First-principles data

Crystal  Symmetry  Case  Functional  Remark  Result  experiment
orthorhombic elemental gallium  #63  -  r2SCAN meta-GGA  -  volume 18.1 Å³/atom  volume = 18.68 Å³/atom (257 K, diffraction)
monoclinic IrNiZr  #11  -  r2SCAN meta-GGA  -  a 4.171 angstrom; length of lattice vector b 5.026 angstrom; c 4.995 angstrom; crystal density 11.94 g/cm³; average nearest-neighbor distance ⟨d<sub>NN</sub>⟩ 2.607 angstrom; mean bond length at the Zr site for 15-fold coordination 3.019 angstrom  -
monoclinic MgPb<sub>4</sub>S<sub>5</sub>  #12  aluminum atom occupying a lead lattice site (site 1 of 2), 1-in-12 replacement  r2SCAN meta-GGA  -  calculated maximum bandgap in the neighbourhood of the Fermi energy 0.886 eV; calculated electronic gap between occupied and empty levels 0.000 eV  -
orthorhombic C<sub>16</sub>Ca<sub>7</sub>Mg  #69  -  DFT-LDA  doubtful: it includes the strain energy of another functional's geometry  ΔE<sub>f</sub> 0.23 eV/atom  -
cubic Rb2LiAlH6  Fm-3m  -  r²SCAN+D4+SOC  doubtful: it includes the strain energy of another functional's geometry  ΔE<sub>f</sub> -0.35 eV/atom  -
CoSn4  I41/acd  (110) surface, 6.5 Å film  DFT (PBEsol)  -  average nearest-neighbor distance ⟨d<sub>NN</sub>⟩ 2.606 angstrom; vertical distance between the film's topmost and bottommost nuclei 5.261 angstrom; shortest interatomic distance 2.506 angstrom  -
LaPdCd  P31m  neutral Cd vacancy, 27-atom cell  HSE06 hybrid DFT  -  density of states within about 0.4 eV of the Fermi energy 0.604 states/eV per atom  -
rhombohedral Ca<sub>2</sub>CuNi  #160  -  mBEEF  doubtful  mean magnitude of the group velocity on the Fermi surface 4.198 10⁵ m/s  -
Al4Zr2C5  C2/m  Co substituting for Al (site 2 of 2), 1 in 12  r2SCAN meta-GGA  -  density of states within about 0.4 eV of the Fermi energy 0.224 states/eV per atom; spin polarisation in the vicinity of the Fermi level 3.48 %; net spin magnetic moment per cell 2.595 μB; maximum site-projected spin moment 1.939 μB  -
monoclinic scandium orthovanadate  #15  ruthenium atom occupying a vanadium lattice site, 1-in-4 replacement  mBEEF  doubtful: it includes the strain energy of another functional's geometry  energy of substitution 6.07 eV  -
rhombohedral C<sub>3</sub>NbTaW<sub>2</sub>  #160  neutral tantalum vacancy, supercell of 28 atoms  PBEsol+DMFT  -  long-time d-shell moment in the paramagnet (maximum over sites) 0.055 μB; largest instantaneous d-electron local moment 1.689 μB  -
orthorhombic BNZr<sub>2</sub> (001) surface  #63  8.0 Å thick film  HSE06 hybrid DFT  -  WF 3.09 eV  -
ScFe4As2  P42/mnm  -  PET-OMat-S (machine-learned potential)  without LO-TO splitting  highest Γ-point phonon frequency 336 cm^-1  -
hexagonal GaIr<sub>3</sub>Y<sub>2</sub> (10-10) surface  #194  4.7 Å thick film  HSE06 hybrid DFT  doubtful: the k-mesh, or the interpolation on it, may be too coarse  WF 3.35 eV  -
hexagonal La<sub>3</sub>RhSn<sub>2</sub>Zn<sub>3</sub>  #189  -  MS-PBEl  -  density of states within about 0.4 eV of the Fermi energy 0.430 states/eV per atom  -
hexagonal AlGaN<sub>2</sub>Ti<sub>4</sub>  #187  -  PET-OMAD-S (machine-learned potential)  -  incompressibility 147 GPa  -